Relaxed structures from a DFT study of K on Hf's site in HfSiO4 (I41/amd)

They can include metastable forms and reference structures, such as a clean host or a free molecule. Learned potentials proposed many of the starting structures, and made any amorphous part.

A periodic cell (Hf41KO168Si42, charge -3), relaxed in r2SCAN with forces of up to 0.10 eV/Å left:
252
Lattice="-13.1625 0 5.9708 -6.5812 -13.1625 0 3.2906 3.2906 14.927" pbc="T T T"
O -4.26 -8.219 0.393
Si -3.291 -4.937 0.748
O -6.578 -10.55 1.102
O -0.001 0.232 1.282
O -9.852 -12.742 1.819
O -3.308 -3.712 1.822
O -3.265 -6.129 1.854
Hf -3.291 -1.645 2.245
Si -6.58 -11.637 2.251
Si -6.584 -4.819 2.251
O -1.232 -1.724 2.676
O -5.35 -1.57 2.676
O -7.916 -8.228 2.907
O -5.232 -8.229 2.907
O -11.947 -11.535 3.316
O -7.797 -4.893 3.349
O -5.371 -4.899 3.349
O -7.792 -11.555 3.35
Hf -9.868 -11.509 3.733
Hf -9.873 -4.945 3.734
Hf -3.299 -4.945 3.735
Si -6.579 -1.612 3.735
Si -6.574 -8.228 3.769
O -9.871 -2.861 4.141
O -9.926 -9.473 4.192
O -9.925 -6.982 4.194
O -3.222 -6.983 4.197
O -3.304 -2.866 4.156
O -3.276 -0.428 4.153
O -13.076 -9.453 4.789
O -13.079 -6.998 4.79
O -6.579 -2.837 4.809
O -0.007 -0.454 4.81
O -6.583 -0.413 4.835
O -6.572 -9.451 4.874
O -6.574 -7.004 4.873
Hf -13.156 -11.505 5.226
Hf -6.581 -11.514 5.227
Si -9.863 -8.228 5.225
Hf -13.159 -4.949 5.218
Hf -6.587 -4.94 5.225
Si -9.873 -1.651 5.226
Si -3.292 -1.646 5.227
O -17.644 -11.541 5.614
O -11.089 -11.542 5.647
O -11.093 -4.913 5.648
O -15.221 -11.506 5.651
O -8.651 -11.519 5.654
O -8.658 -4.931 5.652
O -4.513 -4.934 5.652
O -2.073 -4.918 5.654
O -15.043 -8.235 6.184
O -11.056 -8.23 6.337
O -8.648 -8.23 6.31
O -4.49 -8.228 6.314
O -11.083 -1.675 6.31
O -2.077 -1.652 6.31
O -8.656 -1.649 6.304
O -4.507 -1.641 6.309
Si -16.451 -11.518 6.718
Si -9.872 -11.521 6.72
Hf -13.117 -8.233 6.728
Hf -6.574 -8.229 6.717
Si -9.877 -4.934 6.723
Si -3.296 -4.933 6.724
Hf -13.167 -1.693 6.706
Hf -6.586 -1.64 6.711
O -13.135 -10.311 7.134
O -13.143 -6.167 7.135
O -6.592 -6.151 7.15
O -13.169 -3.751 7.126
O -6.593 -3.713 7.129
O -6.582 0.422 7.144
O 0 0.421 7.134
O -6.579 -10.306 7.155
O -16.431 -10.327 7.824
O -9.871 -10.308 7.804
O -9.875 -6.152 7.802
O -3.295 -6.153 7.797
O -9.868 -3.724 7.81
O -3.301 -3.714 7.798
O -9.88 0.414 7.787
O -3.29 0.426 7.799
Si -13.159 -11.522 8.215
Hf -16.507 -8.228 8.196
Hf -9.867 -8.229 8.208
Hf -3.288 -8.229 8.21
Si -13.165 -4.955 8.212
Si -6.594 -4.928 8.21
Hf -9.883 -1.648 8.213
Hf -3.295 -1.645 8.217
Si 0.001 1.635 8.216
O -14.375 -8.236 8.611
O -7.801 -8.23 8.624
O -5.363 -8.234 8.626
O -7.804 -1.649 8.617
O -5.372 -1.641 8.621
O -1.218 -1.641 8.621
O -11.931 -8.236 8.656
O -11.934 -1.723 8.651
O -18.528 -11.562 9.32
O -14.372 -11.526 9.295
O -11.942 -11.518 9.295
O -14.375 -4.935 9.297
O -11.948 -4.948 9.287
O -7.808 -4.93 9.294
O -5.373 -4.926 9.274
O -1.217 1.63 9.293
O 1.218 1.639 9.294
Hf -16.455 -11.509 9.705
Si -13.178 -8.236 9.701
Si -6.584 -8.233 9.7
Hf -9.878 -4.936 9.711
Hf -3.298 -4.936 9.709
Si -13.167 -1.678 9.706
Si -6.59 -1.642 9.698
Si 0 -1.642 9.699
Hf -3.29 1.642 9.706
O -9.859 -9.448 10.119
O -9.866 -7.013 10.117
O -3.294 -7.024 10.108
O -9.863 -2.866 10.127
O -3.295 -2.847 10.11
O -9.866 -0.433 10.111
O -3.294 -0.423 10.095
O -16.384 -9.474 10.169
O -13.172 -9.45 10.787
O -6.603 -9.455 10.77
O -13.175 -7.019 10.785
O -6.586 -7.013 10.768
O -13.165 -2.879 10.803
O -6.591 -2.859 10.77
O -6.602 -0.423 10.771
O 0.019 -0.422 10.771
Si -16.435 -8.228 11.2
Si -9.87 -8.23 11.195
Si -3.291 -8.243 11.192
Hf -13.174 -4.944 11.193
Hf -6.581 -4.934 11.194
Si -9.87 -1.642 11.196
Si -3.293 -1.63 11.195
Hf -6.585 1.639 11.198
Hf 0.001 1.641 11.203
O -4.517 -4.936 11.549
O -2.073 -4.935 11.55
O -17.668 -11.529 11.62
O -15.23 -11.541 11.62
O -11.109 -4.94 11.588
O -8.682 -4.939 11.614
O -4.508 1.64 11.609
O -2.078 1.636 11.607
O 2.078 1.657 11.607
O -4.537 -8.297 12.224
O -4.538 -1.576 12.227
O -2.048 -1.577 12.228
O -15.227 -8.228 12.3
O -11.096 -8.236 12.26
O -8.658 -8.222 12.276
O -11.093 -1.631 12.266
O -8.66 -1.639 12.28
Hf -13.162 -8.231 12.689
Hf -6.572 -8.224 12.686
Si -9.908 -4.935 12.686
Si -3.294 -4.935 12.655
Hf -0.011 -1.65 12.687
Hf -13.163 -1.649 12.682
Hf -6.574 -1.648 12.686
Si -9.869 1.636 12.691
Si -3.292 1.633 12.694
O -13.165 -10.301 13.101
O -6.595 -10.306 13.095
O -13.166 -6.155 13.097
O -6.618 -6.15 13.068
O -13.162 -3.721 13.104
O -6.62 -3.721 13.068
O -6.593 0.435 13.1
O 0.011 0.433 13.096
O -3.294 -6.28 13.514
O -3.295 -3.592 13.515
O -9.875 -10.284 13.744
O -9.955 -6.164 13.742
O -9.954 -3.703 13.74
O -16.449 -10.308 13.765
O -9.875 0.424 13.774
O -3.292 0.434 13.782
Hf -9.874 -8.213 14.176
Hf -3.289 -8.17 14.194
Si -13.178 -4.939 14.177
Si -6.698 -4.935 14.165
Hf -9.876 -1.652 14.18
Hf -3.293 -1.702 14.197
Si -6.584 1.646 14.183
Si -0.001 1.645 14.181
O -14.376 -8.232 14.598
O -11.95 -8.231 14.584
O -7.809 -8.216 14.603
O -5.389 -8.25 14.566
O -7.813 -1.653 14.605
O -11.952 -1.638 14.584
O -5.392 -1.621 14.568
O -1.193 -1.623 14.57
O -7.994 -4.933 15.125
O -14.399 -4.938 15.236
O -11.977 -4.938 15.269
O -5.609 -4.933 15.313
O -7.802 1.646 15.259
O 1.212 1.623 15.26
O -5.371 1.666 15.26
O -1.215 1.668 15.259
Si -13.158 -8.23 15.674
Si -6.579 -8.226 15.673
Hf -9.914 -4.929 15.689
K -3.288 -4.939 15.675
Si -6.583 -1.642 15.674
Hf -9.87 1.645 15.675
Hf -3.29 1.69 15.663
O -3.296 -2.617 16.031
O -16.452 -9.45 16.064
O -9.879 -9.413 16.076
O -9.895 -7.002 16.087
O -9.898 -2.847 16.082
O -9.88 -0.421 16.09
O -3.29 -0.238 16.204
O -13.146 -9.447 16.747
O -13.159 -7.01 16.743
O -13.164 -2.86 16.74
O -6.573 -0.412 16.741
O -6.601 -7.032 16.775
O -6.602 -2.835 16.777
Hf -6.514 -4.935 17.149
Si -9.876 -8.212 17.17
Hf -13.172 -4.936 17.169
Si -9.879 -1.637 17.168
Hf -6.572 1.65 17.172
O -8.636 -4.931 17.543
O -11.076 -4.932 17.605
O -8.654 1.654 17.577
O -4.517 1.718 17.602
O -15.21 -8.293 18.199
O -11.091 -1.647 18.249
O -8.658 -1.624 18.239
O -11.088 -8.22 18.253
Si -9.822 -4.934 18.649
Hf -13.172 -8.225 18.66
Si -9.869 1.659 18.664
O -13.133 -6.151 19.046
O -13.128 -3.722 19.045
O -6.582 2.859 19.079
O -9.873 0.417 19.718
O -9.87 2.858 19.753
Si -13.045 -4.937 20.141
O -11.935 -1.658 20.575

A periodic cell (Hf41KO168Si42, charge -1), relaxed in r2SCAN with forces of up to 0.16 eV/Å left:
252
Lattice="-13.1625 0 5.9708 -6.5812 -13.1625 0 3.2906 3.2906 14.927" pbc="T T T"
Si -3.294 -4.944 0.748
O -6.525 -10.595 1.105
O -0.035 0.213 1.263
O -9.883 -12.74 1.822
O -3.352 -6.159 1.842
O -3.3 -3.728 1.83
Si -6.591 -4.852 2.229
Hf -3.297 -1.645 2.238
Si -6.59 -11.671 2.26
O -1.241 -1.734 2.667
O -5.367 -1.602 2.667
O -5.257 -8.218 2.848
O -7.945 -8.221 2.949
O -7.81 -11.558 3.345
O -11.972 -11.503 3.329
O -7.805 -4.912 3.321
O -5.384 -4.9 3.331
Hf -9.887 -11.51 3.737
Hf -9.881 -4.946 3.732
Hf -3.318 -4.923 3.735
Si -6.589 -1.631 3.737
Si -6.58 -8.224 3.777
O -9.879 -2.865 4.144
O -3.32 -2.865 4.149
O -3.299 -0.429 4.143
O -9.966 -9.472 4.203
O -9.965 -6.985 4.202
O -3.22 -7.001 4.203
O -13.222 -9.434 4.829
O -13.231 -7.032 4.813
O -6.591 -2.85 4.818
O -0.022 -0.456 4.801
O -6.598 -0.423 4.826
O -6.556 -9.449 4.869
O -6.56 -7.003 4.876
Hf -13.186 -11.527 5.226
Hf -6.6 -11.513 5.227
Si -9.92 -8.229 5.237
Hf -13.176 -4.952 5.21
Hf -6.594 -4.941 5.23
Si -9.877 -1.651 5.224
Si -3.306 -1.642 5.221
O -17.654 -11.555 5.602
O -8.677 -11.52 5.65
O -8.665 -4.935 5.644
O -4.516 -4.94 5.637
O -2.082 -4.923 5.642
O -15.244 -11.48 5.658
O -11.119 -11.536 5.658
O -11.111 -4.929 5.651
O -15.564 -8.204 6.346
O -11.14 -8.23 6.33
O -8.696 -8.228 6.314
O -4.501 -8.228 6.33
O -11.089 -1.673 6.307
O -2.089 -1.65 6.296
O -8.663 -1.645 6.309
O -4.519 -1.637 6.305
Si -16.477 -11.493 6.721
Si -9.894 -11.521 6.724
Hf -13.186 -8.243 6.703
Hf -6.595 -8.224 6.724
Si -9.884 -4.937 6.717
Si -3.301 -4.937 6.714
Hf -13.173 -1.722 6.706
Hf -6.591 -1.647 6.72
O -13.193 -10.298 7.136
O -13.196 -6.199 7.129
O -13.18 -3.775 7.115
O -6.579 -3.717 7.146
O -6.597 0.428 7.137
O -0.01 0.437 7.115
O -6.603 -10.296 7.15
O -6.583 -6.147 7.162
O -16.538 -10.272 7.807
O -9.892 -10.304 7.804
O -9.884 -6.154 7.797
O -3.306 -6.151 7.8
O -9.87 -3.725 7.802
O -3.313 -3.717 7.79
O -9.888 0.444 7.796
O -3.307 0.427 7.809
Si -13.184 -11.52 8.214
Hf -9.883 -8.23 8.21
Hf -3.301 -8.234 8.228
Si -13.185 -4.978 8.203
Si -6.579 -4.93 8.233
Hf -9.884 -1.645 8.206
Hf -3.3 -1.644 8.205
Si -0.014 1.643 8.21
Hf -16.467 -8.216 8.357
O -14.379 -8.244 8.598
O -11.96 -8.245 8.619
O -7.813 -8.214 8.629
O -5.378 -8.232 8.626
O -11.941 -1.721 8.639
O -5.37 -1.65 8.623
O -7.802 -1.641 8.629
O -1.23 -1.601 8.589
O -18.545 -11.599 9.331
O -14.4 -11.524 9.29
O -11.964 -11.514 9.29
O -14.4 -4.96 9.281
O -11.961 -4.964 9.267
O -7.799 -4.928 9.308
O -5.364 -4.927 9.325
O -1.231 1.631 9.289
O 1.206 1.646 9.286
Hf -16.481 -11.529 9.711
Si -13.171 -8.245 9.697
Si -6.593 -8.217 9.704
Hf -9.877 -4.938 9.698
Hf -3.284 -4.935 9.68
Si -13.174 -1.68 9.694
Si -6.583 -1.647 9.705
Si -0.01 -1.611 9.659
Hf -3.304 1.639 9.704
O -9.874 -9.447 10.113
O -9.882 -7.015 10.107
O -3.337 -7.018 10.133
O -9.861 -2.867 10.114
O -3.255 -2.861 10.102
O -9.867 -0.435 10.104
O -3.336 -0.434 10.133
O -16.384 -9.454 10.175
O -13.185 -9.457 10.778
O -6.619 -9.442 10.771
O -13.182 -7.026 10.766
O -6.57 -7.001 10.782
O -13.171 -2.885 10.781
O -6.577 -2.861 10.784
O -6.558 -0.436 10.791
O 0.005 -0.41 10.759
Si -3.308 -8.261 11.197
Si -16.437 -8.228 11.243
Si -9.876 -8.228 11.19
Hf -13.175 -4.947 11.167
Hf -6.579 -4.928 11.223
Si -3.28 -1.662 11.203
Si -9.869 -1.647 11.188
Hf -6.595 1.637 11.198
Hf -0.005 1.664 11.191
O -2.017 -5.045 11.477
O -17.674 -11.521 11.614
O -15.24 -11.547 11.614
O -11.105 -4.935 11.559
O -8.671 -4.944 11.612
O 2.07 1.648 11.598
O -4.517 1.654 11.61
O -2.084 1.651 11.604
O -4.444 -4.805 11.687
O -4.542 -8.328 12.241
O -15.228 -8.227 12.317
O -11.103 -8.243 12.252
O -8.663 -8.212 12.27
O -4.465 -1.75 12.326
O -11.094 -1.627 12.251
O -8.657 -1.639 12.272
O -2.047 -1.597 12.252
Si -3.154 -5.112 12.622
Hf 0.012 -1.6 12.641
Hf -13.162 -8.237 12.687
Hf -6.576 -8.22 12.694
Si -9.913 -4.931 12.667
Hf -6.579 -1.657 12.698
Hf -13.169 -1.637 12.657
Si -9.877 1.637 12.689
Si -3.297 1.671 12.683
O -13.175 -10.311 13.094
O -6.605 -10.294 13.098
O -13.161 -6.157 13.061
O -6.593 -6.142 13.078
O -13.161 -3.711 13.069
O -6.648 -3.72 13.078
O -6.576 0.423 13.104
O 0.01 0.452 13.083
O -3.279 -6.361 13.552
O -9.977 -6.161 13.722
O -2.584 -3.834 13.665
O -9.96 -3.699 13.722
O -16.455 -10.306 13.761
O -9.877 -10.272 13.755
O -9.879 0.424 13.768
O -3.299 0.464 13.773
Si -13.179 -4.934 14.122
Hf -3.3 -8.271 14.221
Hf -9.88 -8.199 14.17
Si -6.722 -4.933 14.174
Hf -9.882 -1.652 14.17
Hf -3.26 -1.549 14.243
Si -6.586 1.641 14.181
Si -0.01 1.655 14.178
O -5.394 -8.252 14.587
O -14.385 -8.227 14.603
O -11.957 -8.245 14.571
O -7.818 -8.201 14.603
O -1.537 -4.381 14.579
O -7.805 -1.663 14.592
O -11.956 -1.609 14.555
O -5.378 -1.636 14.587
O -1.182 -1.576 14.555
O -8.025 -4.965 15.111
O -14.398 -4.937 15.179
O -11.979 -4.937 15.217
O -5.655 -4.871 15.335
O -7.803 1.643 15.255
O 1.201 1.618 15.258
O -5.369 1.663 15.256
O -1.227 1.66 15.255
Si -13.159 -8.241 15.666
Si -6.595 -8.219 15.681
Hf -9.923 -4.935 15.662
Si -6.588 -1.65 15.678
Hf -9.875 1.639 15.664
Hf -3.299 1.714 15.678
K -3.427 -5.031 15.758
O -3.276 -2.64 15.982
O -16.462 -9.454 16.056
O -9.882 -9.412 16.089
O -9.908 -7.005 16.074
O -9.909 -2.856 16.075
O -9.865 -0.427 16.077
O -3.292 -0.284 16.129
O -13.148 -9.454 16.746
O -13.141 -7.018 16.727
O -13.189 -2.846 16.663
O -6.582 -0.417 16.741
O -6.608 -7.022 16.782
O -6.627 -2.836 16.789
Hf -13.13 -4.93 17.055
Si -9.893 -8.202 17.172
Hf -6.551 -4.928 17.188
Si -9.873 -1.641 17.153
Hf -6.582 1.643 17.168
O -11.086 -4.981 17.546
O -8.662 -4.933 17.584
O -8.661 1.637 17.573
O -4.517 1.684 17.591
O -15.22 -8.318 18.194
O -8.67 -1.657 18.247
O -11.091 -1.617 18.227
O -11.106 -8.222 18.254
Si -9.883 -4.948 18.641
Hf -13.187 -8.232 18.653
Si -9.877 1.63 18.652
O -12.955 -3.667 18.875
O -13.204 -6.125 19.019
O -6.579 2.856 19.073
O -9.883 0.395 19.713
O -9.874 2.818 19.754
Si -13.19 -4.82 19.957
O -11.942 -1.674 20.571

A periodic cell (Hf41KO168Si42, charge +1), relaxed in r2SCAN with forces of up to 0.10 eV/Å left:
252
Lattice="-13.1625 0 5.9708 -6.5812 -13.1625 0 3.2906 3.2906 14.927" pbc="T T T"
Si -3.273 -4.928 0.739
O -6.627 -12.481 1.132
O -9.864 -12.742 1.826
O -3.329 -6.149 1.826
O -3.274 -3.71 1.822
O -7.141 -10.053 1.871
Si -6.565 -4.8 2.221
Hf -3.307 -1.631 2.25
Si -6.718 -11.566 2.451
O -1.208 -1.59 2.647
O -5.366 -1.581 2.674
O -7.692 -9.02 2.804
O -5.181 -8.253 2.787
O -7.785 -4.882 3.303
O -5.366 -4.889 3.326
O -11.997 -11.507 3.35
O -5.41 -11.536 3.382
O -7.87 -11.782 3.535
Hf -9.855 -4.938 3.717
Hf -3.292 -4.918 3.728
Si -6.59 -1.623 3.744
Hf -9.94 -11.542 3.786
Si -6.392 -8.398 3.795
O -9.769 -7.059 4.094
O -3.288 -2.86 4.143
O -9.942 -9.476 4.169
O -3.188 -6.998 4.182
O -9.876 -2.855 4.15
O -3.339 -0.436 4.163
O -6.687 -7.093 4.712
O -13.238 -9.43 4.829
O -13.232 -7.024 4.804
O -6.588 -2.857 4.811
O -6.605 -0.423 4.841
O -6.417 -9.524 4.948
O 0.04 -0.471 4.867
Hf -13.217 -11.527 5.245
Si -9.867 -8.242 5.216
Hf -13.159 -4.941 5.204
Hf -6.583 -4.947 5.193
Si -3.304 -1.652 5.234
Si -9.881 -1.632 5.224
Hf -6.605 -11.579 5.348
O -15.297 -11.484 5.643
O -17.741 -11.44 5.64
O -11.081 -4.967 5.621
O -4.509 -4.959 5.618
O -8.649 -4.946 5.62
O -2.073 -4.916 5.628
O -11.137 -11.522 5.669
O -8.692 -11.495 5.724
O -8.663 -8.272 6.311
O -15.5 -8.191 6.33
O -11.107 -8.187 6.278
O -4.495 -8.187 6.302
O -4.518 -1.653 6.314
O -11.102 -1.622 6.305
O -8.669 -1.634 6.314
O -2.08 -1.643 6.301
Si -16.519 -11.47 6.721
Hf -6.581 -8.252 6.745
Hf -13.151 -8.223 6.696
Si -9.864 -4.937 6.703
Si -3.294 -4.936 6.702
Hf -13.162 -1.651 6.734
Hf -6.586 -1.655 6.726
Si -9.926 -11.511 6.76
O -13.2 -10.289 7.134
O -13.17 -6.154 7.109
O -6.568 -6.165 7.1
O -13.152 -3.705 7.125
O -6.574 -3.734 7.122
O -6.615 0.435 7.141
O -6.603 -10.311 7.204
O -0.004 0.419 7.171
O -9.932 -10.292 7.831
O -16.54 -10.247 7.8
O -9.856 -6.151 7.784
O -3.291 -6.149 7.787
O -9.877 -3.711 7.774
O -3.311 -3.718 7.782
O -3.338 0.43 7.83
O -9.916 0.468 7.798
Si -13.193 -11.511 8.218
Hf -9.859 -8.223 8.214
Hf -3.287 -8.231 8.204
Si -6.568 -4.953 8.202
Si -13.162 -4.937 8.191
Hf -9.867 -1.626 8.202
Hf -3.296 -1.642 8.213
Hf -16.373 -8.201 8.334
Si -0.015 1.63 8.261
O -14.331 -8.232 8.594
O -11.929 -8.23 8.595
O -7.795 -8.207 8.631
O -5.37 -8.231 8.617
O -5.369 -1.66 8.624
O -11.959 -1.588 8.604
O -7.797 -1.645 8.632
O -1.224 -1.606 8.596
O -14.412 -11.511 9.291
O -11.977 -11.512 9.298
O -14.38 -4.942 9.265
O -11.941 -4.946 9.258
O -7.787 -4.945 9.281
O -5.359 -4.949 9.306
O -1.238 1.625 9.321
O 1.212 1.637 9.318
Hf -16.478 -11.522 9.722
Si -13.123 -8.236 9.694
Si -6.577 -8.216 9.709
Hf -9.862 -4.93 9.682
Hf -3.283 -4.937 9.665
Si -6.575 -1.651 9.71
Si -13.158 -1.64 9.706
Si -0.005 -1.61 9.666
Hf -3.314 1.645 9.719
O -9.868 -9.435 10.12
O -9.872 -7.003 10.103
O -3.339 -7.024 10.107
O -9.875 -2.853 10.094
O -3.247 -2.869 10.115
O -9.863 -0.427 10.105
O -3.333 -0.435 10.137
O -16.364 -9.449 10.17
O -13.163 -2.883 10.741
O -13.154 -9.447 10.773
O -6.604 -9.436 10.779
O -13.152 -7.016 10.755
O -6.554 -7 10.789
O -6.565 -2.867 10.791
O -6.553 -0.437 10.793
O 0.018 -0.408 10.769
Si -3.309 -8.266 11.151
Si -16.414 -8.217 11.231
Si -9.871 -8.213 11.189
Hf -13.161 -4.946 11.156
Hf -6.57 -4.926 11.217
Si -3.27 -1.659 11.205
Si -9.863 -1.645 11.187
Hf -6.592 1.641 11.199
Hf 0.002 1.668 11.21
O -2.013 -5.104 11.471
O -17.665 -11.553 11.626
O -15.233 -11.543 11.612
O -11.09 -4.927 11.564
O -8.655 -4.924 11.595
O 2.082 1.644 11.614
O -4.511 1.666 11.611
O -2.075 1.669 11.62
O -4.436 -4.833 11.705
O -4.526 -8.323 12.23
O -15.215 -8.224 12.311
O -11.089 -8.218 12.262
O -8.656 -8.198 12.27
O -4.451 -1.746 12.332
O -11.079 -1.646 12.264
O -8.645 -1.644 12.266
O -2.038 -1.574 12.258
Si -3.134 -5.123 12.629
Hf 0.029 -1.586 12.642
Hf -13.149 -8.236 12.684
Hf -6.601 -8.208 12.686
Si -9.89 -4.923 12.659
Hf -13.156 -1.66 12.681
Hf -6.569 -1.651 12.702
Si -9.864 1.631 12.692
Si -3.293 1.698 12.685
O -13.167 -10.306 13.094
O -6.577 -10.271 13.112
O -13.161 -6.159 13.053
O -6.621 -6.139 13.088
O -13.157 -3.718 13.052
O -6.63 -3.722 13.112
O -6.567 0.425 13.104
O 0.03 0.47 13.096
O -3.274 -6.333 13.639
O -2.506 -3.824 13.616
O -9.924 -6.144 13.731
O -9.917 -3.707 13.736
O -16.456 -10.304 13.752
O -9.873 -10.248 13.759
O -9.863 0.424 13.778
O -3.294 0.493 13.775
Hf -3.327 -8.305 14.055
Si -13.184 -4.938 14.11
Hf -9.877 -8.187 14.176
Si -6.699 -4.941 14.194
Hf -9.868 -1.648 14.168
Hf -3.241 -1.502 14.223
Si -6.577 1.646 14.18
Si 0.01 1.675 14.189
O -1.161 -1.557 14.548
O -14.38 -8.229 14.599
O -11.95 -8.234 14.575
O -7.802 -8.215 14.595
O -5.368 -8.178 14.594
O -1.473 -4.371 14.55
O -7.792 -1.657 14.594
O -11.945 -1.624 14.567
O -5.358 -1.622 14.584
O -7.968 -4.953 15.216
O -14.397 -4.929 15.174
O -11.979 -4.936 15.201
O -7.794 1.641 15.259
O -5.364 1.672 15.261
O -1.206 1.675 15.265
O 1.233 1.664 15.263
O -5.633 -4.958 15.371
Hf -9.942 -4.926 15.646
Si -13.158 -8.239 15.664
Si -6.589 -8.227 15.681
K -3.376 -4.843 15.68
Si -6.57 -1.65 15.672
Hf -9.866 1.632 15.663
Hf -3.293 1.744 15.676
O -16.459 -9.465 16.04
O -3.256 -2.578 15.97
O -9.882 -9.39 16.094
O -9.898 -6.986 16.084
O -9.898 -2.862 16.078
O -9.848 -0.431 16.078
O -3.266 -0.237 16.132
O -13.144 -7.016 16.727
O -13.192 -2.845 16.669
O -13.153 -9.446 16.751
O -6.666 -7.052 16.802
O -6.592 -2.86 16.764
O -6.57 -0.428 16.752
Hf -13.135 -4.922 17.042
Hf -6.703 -4.978 17.125
Si -9.903 -8.186 17.178
Si -9.857 -1.645 17.153
Hf -6.576 1.651 17.166
O -11.092 -4.981 17.525
O -8.689 -4.929 17.593
O -8.65 1.634 17.578
O -4.519 1.705 17.599
O -15.244 -8.312 18.187
O -8.644 -1.672 18.239
O -11.067 -1.596 18.233
O -11.12 -8.21 18.257
Hf -13.18 -8.212 18.642
Si -9.92 -4.946 18.647
Si -9.863 1.611 18.653
O -12.906 -3.653 18.861
O -13.173 -6.115 19.01
O -6.605 2.884 19.084
O -9.857 0.414 19.749
O -9.867 2.817 19.755
Si -13.128 -4.808 19.941
O -11.918 -1.653 20.568

A periodic cell (Hf15KO64Si16, charge +1), relaxed in HSE06 with forces of up to 0.17 eV/Å left:
96
Lattice="6.5812 -6.5812 5.9708 6.5812 6.5812 5.9708 -6.5812 -6.5812 5.9708" pbc="T T T"
O -1.149 -1.577 2.602
O 1.242 -1.544 2.685
Si 0.004 -1.652 3.732
Hf 3.287 1.635 3.752
O 3.247 -2.829 4.135
O 3.253 -0.427 4.167
O -0.107 -2.89 4.781
O -0.073 -0.499 4.864
Hf -0.035 -4.986 5.185
Si 3.15 -1.643 5.245
O -4.544 -4.879 5.643
O -2.115 -4.943 5.63
O 2.054 -4.914 5.614
O 4.498 -4.837 5.628
O 4.514 1.637 5.618
O 2.088 1.593 5.671
O 1.874 -1.692 6.255
O 4.215 -1.647 6.413
Si -3.325 -4.904 6.719
Si 3.272 -4.906 6.691
Hf -0.099 -1.713 6.694
K 6.467 -1.536 6.718
Si 3.32 1.614 6.718
Hf 6.648 5.035 6.743
O 6.587 0.72 7.024
O 0.033 -6.193 7.084
O 6.558 -5.868 7.101
O -0.096 -3.772 7.119
O 6.623 3.058 7.18
O 3.293 -6.142 7.714
O -3.284 -6.115 7.806
O -3.348 -3.683 7.794
O 3.22 -3.742 7.826
O 3.296 0.422 7.819
O 3.343 2.846 7.765
O 6.056 -3.438 7.85
Hf 3.373 -8.21 8.106
Si -0.015 -4.994 8.188
Hf 3.179 -1.672 8.181
Si 6.578 1.784 8.192
Hf -3.243 -8.193 8.253
Si 6.48 -4.95 8.412
O 1.305 -8.409 8.497
O -1.201 -1.672 8.631
O 1.188 -1.674 8.607
O -1.111 -8.115 8.739
O 5.498 -2.462 8.754
O 7.969 -1.686 8.752
O -1.19 -5.054 9.315
O 7.773 -4.962 9.35
O 1.2 -4.922 9.256
O 5.36 1.681 9.269
O 7.763 1.69 9.303
O 5.331 -5.145 9.485
Si 0.187 -8.415 9.649
Hf 3.259 -4.904 9.703
Si 0.012 -1.66 9.703
Hf 3.296 1.645 9.684
Hf 9.834 1.683 9.703
Si 6.767 -1.835 9.757
O 3.5 -6.976 9.92
O 3.312 -9.42 10.057
O 3.277 -2.845 10.149
O 3.405 -0.458 10.092
O 9.976 -0.402 10.141
O 9.985 -2.863 10.154
O 0.041 -9.615 10.655
O 0.813 -7.143 10.651
O 6.467 -0.536 10.668
O 0.026 -2.835 10.799
O 0.025 -0.447 10.775
O 6.764 -2.952 10.91
Si 3.301 -8.125 10.992
Hf -0.031 -11.572 11.082
Hf 0.027 -4.826 11.223
Si 3.348 -1.631 11.219
Si 9.948 -1.626 11.193
Hf 6.565 -5.021 11.3
O 1.791 -7.697 11.556
O 2.096 -4.865 11.58
O 4.496 -4.941 11.693
O 8.706 -1.604 12.213
O 4.218 -8.205 12.304
O 4.545 -1.68 12.323
O 2.125 -1.553 12.287
O 11.157 -1.609 12.263
Si 3.26 -4.918 12.715
Hf 6.629 -1.696 12.688
O 6.544 -6.222 13.115
O 6.539 -3.773 13.164
O 3.188 -6.144 13.779
O 3.266 -3.701 13.793
Si 6.56 -5.013 14.185
Hf 3.344 -8.196 14.298
O 5.337 -5.041 15.237
O 7.797 -5.05 15.225
